Li$_{2}$NiSi (P4/nmm, tetragonal)
functional: r2SCAN
room-temperature resistivity: 16 μΩ-cm

MoSe$_{2}$ (P31m, trigonal)
functional: r²SCAN+rVV10
remark: without LO-TO splitting
ω$_{max}$(Γ): 350 cm^-1
experimental value: MoSe2 (monolayer, P63/mmc): highest zone-centre phonon = 355.1 cm⁻¹ (monolayer, 4 K, near-resonant Raman)

shandite Ni$_{3}$Pb$_{2}$S$_{2}$
functional: PBEsol
room-temperature resistivity: 95 μΩ-cm

Lu$_{2}$CuAuSe$_{4}$ (P3m1, trigonal)
functional: r2SCAN
effective mass of electrons: 0.21 m_0

LiH$_{2}$PO$_{4}$ (Cc, monoclinic)
functional: r2SCAN
static ε$_{r}$: 5

Ti$_{5}$CuAlC$_{3}$ (R3m, rhombohedral)
functional: r2SCAN
net spin moment: 0.1 μ_B/atom

Ba2CdTe3 (Pnma)
functional: HSE06
calculated energy gap: 2.2 eV

Hg3OI (P-1), start: r²SCAN
functional: GW (G₀W₀@r²SCAN)
calculated energy gap: 2.0 eV

YZnAlSi (Pmmm)
functional: r2SCAN
net spin moment: 0.0 μ_B/atom

YNiSi (P-6m2)
functional: r2SCAN
energy relative to competing phases: 27 meV/atom

Nb$_{3}$S$_{4}$ (P6$_{3}$/m, hexagonal)
functional: r²SCAN+rVV10
ΔH$_{f}$: -1.3 eV atom⁻¹

LiHf$_{2}$N$_{3}$ (Cmce, orthorhombic)
functional: HSE06
net spin moment: 0.0 μ_B/atom

Na2SnI4 (Fmmm)
functional: r2SCAN
average volume per atom: 38 Å^3/atom

Ba$_{3}$Bi$_{5}$Sb$_{4}$ (P4/mmm, tetragonal)
functional: r²SCAN+rVV10
minimum ħω_p over polarizations: 5.82 eV
plasma frequency anisotropy ω$_{p}$,mid/ω$_{p}$,max along the principal axes: 1

Cs2Sn2O3 (Pmmn)
functional: r²SCAN+rVV10
effective mass of electrons: 0.45 m_0

KH3TeO4 (P21)
functional: r²SCAN+rVV10
D$_{calc}$: 3.22 g cm⁻³
energy relative to competing phases: 37 meV/atom
crystal binding energy relative to isolated atoms: 3.69 eV atom⁻¹

TiS2 (P-3m1)
functional: r2SCAN
ΔH$_{f}$: -1.5 eV atom⁻¹
experimental value: TiS2 (hexagonal, P-3m1): formation enthalpy = -407.1 kJ/mol (298 K)

BeWN$_{2}$ (P6$_{3}$mc, hexagonal)
functional: r2SCAN
average volume per atom: 9 Å^3/atom

TlPb$_{2}$Te$_{2}$Cl (I4/mmm, tetragonal)
functional: r2SCAN
D$_{calc}$: 7.22 g cm⁻³
energy relative to competing phases: 25 meV/atom
crystal binding energy relative to isolated atoms: 2.96 eV atom⁻¹

CaPt$_{2}$B (P6$_{2}$22, hexagonal)
functional: r2SCAN
hyperbolic window width ΔE: 0.00 eV
CIE 1976 a,b chroma: 5
lightness index L*: 78
CIELAB a*: 0.00
b*: 5
minimum ħω_p over polarizations: 2.59 eV

YSn4Sb5 (R-3m)
functional: r2SCAN
average volume per atom: 29 Å^3/atom

Sc$_{4}$ZrRe$_{2}$C$_{7}$ (Cmmm, orthorhombic)
functional: r²SCAN+rVV10
net transport spin polarization along the majority-spin direction: 0.0 %
v$_{F}$ (rms): 3.62 10⁵ m/s
ħω_p (minimum over directions): 1.33 eV
resistivity × mean free path (ρλ): 25.2 10⁻¹⁶ Ω m²
ρ$_{0λ}$ along the optimal transport axis: 16.6 10⁻¹⁶ Ω m²
ρ × λ (worst-case axis): 83.4 10⁻¹⁶ Ω m²

CrB-type CaSi
functional: r²SCAN+rVV10
solar absorptivity of a planar surface: 62 %
plasmonic FOM (−Re ε/Im ε) at 633 nm: 0.00
reflectance (633 nm): 34 %

NaAgTiF6 (P312)
functional: r²SCAN+rVV10
net spin moment: 0.0 μ_B/atom